hexagonal wurtzite AlN, (0001) film, -3% epitaxial strain
functional: r2SCAN
remark: not checked against measurements
lattice constant a: 3.014 Å
lattice constant c: 5.057 Å

rock salt AlN with Mg on 4.17% of the cation sites and Si on 4.17% of the cation sites, stress-free, one quasi-random Al44Mg2Si2N48 cell
functional: r2SCAN
remark: not checked against measurements
lattice constant a: 4.043 Å

wurtzite GaN with substitutional Zn on 6.25% of cations, charge-compensated by N vacancies on 2.08% of the N sublattice, relaxed lattice parameters and positions (zero stress), one Ga45Zn3N47 SQS, no configurational averaging
functional: PBEsol
remark: not checked against measurements
lattice constant a: 3.194 Å
lattice constant c: 5.199 Å

polar o-HfO2 with 6.25% of the cations replaced by La and 1.56% of the O sites left vacant as compensation, (001) film, +2% biaxial strain, one Hf30La2O63 SQS
functional: LDA
remark: not checked against measurements
lattice constant a: 5.315 Å
lattice constant b: 5.103 Å
lattice constant c: 4.978 Å

GaN:B (8.33 cat%), layered hexagonal structure with the layers fixed flat, Ga44B4N48 SQS supercell, one configuration, coherent with wurtzite (0001) at +1% biaxial strain
functional: r2SCAN
remark: not checked against measurements
lattice constant a: 3.163 Å
lattice constant c: 5.155 Å

fluorite-type YH2
functional: r2SCAN
lattice constant a: 5.201 Å
experiment: a = 5.207 Å (fluorite, 298 K)

wurtzite AlN with La on 33.3% of the cation sites, stress-free, one quasi-random Al32La16N48 cell
functional: HSE06
remark: not checked against measurements
lattice constant a: 3.383 Å
lattice constant c: 5.394 Å

lanthanum-doped zinc blende Al0.75Sc0.25N, 12.5 at.% on the cation sublattice, relaxed lattice parameters and positions (zero stress), one Al30Sc12La6N48 SQS, no configurational averaging
functional: r2SCAN
remark: not checked against measurements
lattice constant a: 4.636 Å

wurtzite AlN with 33.3% Sc on the cation sublattice, relaxed lattice parameters and positions (zero stress), one Al32Sc16N48 SQS, no configurational averaging
functional: PBEsol
lattice constant a: 3.268 Å
lattice constant c: 4.976 Å

wurtzite ZnO with 4.17% Sr on the cation sublattice, relaxed lattice parameters and positions (zero stress), one Zn46Sr2O48 SQS, no configurational averaging
functional: r2SCAN+rVV10
remark: not checked against measurements
lattice constant a: 3.254 Å
lattice constant c: 5.223 Å

GaN:Gd (41.7 cat%), layered hexagonal structure with the layers fixed flat, relaxed lattice parameters and positions (zero stress), one Ga28Gd20N48 SQS, no configurational averaging
functional: r2SCAN+rVV10
remark: not checked against measurements
lattice constant a: 3.655 Å
lattice constant c: 4.886 Å

B1-phase Al0.75Sc0.25N with Hf occupying 18.8% of the cation sites and 6.25% of the cation sites vacant for charge compensation, relaxed lattice parameters and positions (zero stress), one Al24Sc12Hf9N48 SQS, no configurational averaging
functional: PBEsol
remark: not checked against measurements
lattice constant a: 4.288 Å

rock-salt BiLu [Fm-3m]
functional: RPBE
remark: without dispersion, so weakly bound layers or chains may lie too far apart
lattice constant a: 6.305 Å
experiment: a = 6.16 Å

anatase TiO2 with 1 V for Ti and 1 N for O in 8 formula units, lowest arrangement found, stress-free, space group Cm, the ideal anatase cell's axes a ≤ b
functional: PBEsol
remark: not checked against measurements
lattice constant a: 3.749 Å
lattice constant b: 3.819 Å
lattice constant c: 9.440 Å
volume per formula unit: 33.80 Å³
largest deviation of a cell angle from 90°: 0.3 degrees

CsCl-type AgLi [Pm-3m]
functional: r2SCAN
lattice constant a: 3.1441 Å
experiment: a = 3.169 Å (CsCl type (B2), at 49.88 at.% Li, X-ray diffraction)

Ruddlesden-Popper Sr3Ti2O7 with 2 Sr replaced by Pb per 2 formula units, lowest arrangement found, stress-free, space group P-1, the ideal Ruddlesden-Popper cell's axes a ≤ b
functional: PBEsol
remark: not checked against measurements
lattice constant a: 3.881 Å
lattice constant b: 3.917 Å
lattice constant c: 20.447 Å
volume per formula unit: 155.32 Å³
mean bond angle at the anions that join octahedra: 171.9 degrees
largest deviation of a cell angle from 90°: 1.9 degrees

polar o-ZrO2 with 3.12% of the cations replaced by Mg and 1.56% of the O sites left vacant as compensation, (111) film, 0% biaxial strain, one Zr31MgO63 SQS
functional: r2SCAN+rVV10
remark: not checked against measurements
lattice constant a: 5.264 Å
lattice constant b: 5.064 Å
lattice constant c: 5.091 Å

CaPtSi [P213]
functional: r2SCAN
lattice constant a: 6.344 Å
experiment: a = 6.32 Å (LaIrSi type)

rocksalt MgO with 6 Mg replaced by Be in a supercell of 16 formula units, lowest-energy configuration found, zero stress, space group P1, pseudocubic axes with a ≤ b ≤ c
functional: PBEsol
remark: not checked against measurements; the rock-salt cell is probably only metastable; the rock-salt cell is far from its ideal form
lattice constant a: 4.194 Å
lattice constant b: 4.200 Å
lattice constant c: 4.395 Å
volume per formula unit: 19.18 Å³
largest deviation of a cell angle from 90°: 7.7 degrees

anatase TiO2:Ba,Ta (1 Ba and 2 Ta at Ti sites, 16-formula-unit cell), most favorable arrangement found, P1 symmetry, no external stress, a ≤ b in the ideal anatase frame
functional: PBEsol
remark: not checked against measurements
lattice constant a: 3.787 Å
lattice constant b: 3.798 Å
lattice constant c: 10.238 Å
volume per formula unit: 36.81 Å³
largest deviation of a cell angle from 90°: 0.9 degrees

zinc blende AlN with Lu on 4.17% of the cation sites, stress-free, one quasi-random Al46Lu2N48 cell
functional: PBEsol
remark: not checked against measurements
lattice constant a: 4.406 Å

wurtzite GaN with Y on 16.7% of the cation sites, (0001) film at +1% biaxial strain, one quasi-random Ga40Y8N48 cell
functional: LDA
remark: not checked against measurements
lattice constant a: 3.290 Å
lattice constant c: 5.160 Å

layered hexagonal (held flat) AlN with Mg on 4.17% of the cation sites and V on 2.08% of the cation sites, stress-free, one quasi-random Al45Mg2VN48 cell
functional: PBEsol
remark: not checked against measurements
lattice constant a: 3.311 Å
lattice constant c: 4.154 Å

anatase (TiO2)_8 containing 1 substitutional Zr at Ti positions, (101) film at -2% biaxial strain, space group Cm, the ideal anatase cell's axes
functional: LDA
remark: not checked against measurements
lattice constant a: 3.805 Å
lattice constant b: 3.693 Å
lattice constant c: 9.582 Å
volume per formula unit: 33.62 Å³
largest deviation of a cell angle from 90°: 2.8 degrees

layered hexagonal (held flat) ZnO with Mg on 50% of the cation sites, clamped to the wurtzite phase's (0001) plane at 0% biaxial strain, one quasi-random Zn24Mg24O48 cell
functional: r2SCAN
remark: not checked against measurements
lattice constant a: 3.254 Å
lattice constant c: 4.616 Å

wurtzite Al0.75Sc0.25N with Y on 8.33% of the cation sites, (0001) film at -2% biaxial strain, one quasi-random Al32Sc12Y4N48 cell
functional: r2SCAN+rVV10
remark: not checked against measurements
lattice constant a: 3.218 Å
lattice constant c: 5.142 Å

wurtzite GaN with 4.17% Gd on the cation sublattice, relaxed lattice parameters and positions (zero stress), one Ga46Gd2N48 SQS, no configurational averaging
functional: r2SCAN
remark: not checked against measurements
lattice constant a: 3.211 Å
lattice constant c: 5.214 Å

antifluorite Rh2P
functional: r2SCAN
lattice constant a: 5.5073 Å
experiment: a = 5.51 Å (fluorite type)

rock salt-type AlN:Ga (66.7% of cations), relaxed lattice parameters and positions (zero stress), one Ga32Al16N48 SQS, no configurational averaging
functional: PBEsol
lattice constant a: 4.166 Å

Pca2₁ ZrO2 with 18.8% Ce on the cation sites, relaxed lattice parameters and positions (zero stress), one Zr26Ce6O64 SQS, no configurational averaging
functional: r2SCAN
lattice constant a: 5.335 Å
lattice constant b: 5.157 Å
lattice constant c: 5.180 Å

La-substituted polar orthorhombic ZrO2 with La on 6.25% of cation sites, having compensating vacancies on 1.56% and uncompensated vacancies on 1.56% of its O sites, relaxed lattice parameters and positions (zero stress), one Zr30La2O62 SQS, no configurational averaging
functional: PBEsol
remark: not checked against measurements
lattice constant a: 5.277 Å
lattice constant b: 5.069 Å
lattice constant c: 5.111 Å

wurtzite AlN with 33.3% Gd on the cation sublattice, relaxed lattice parameters and positions (zero stress), one Al32Gd16N48 SQS, no configurational averaging
functional: r2SCAN
remark: not checked against measurements
lattice constant a: 3.356 Å
lattice constant c: 5.248 Å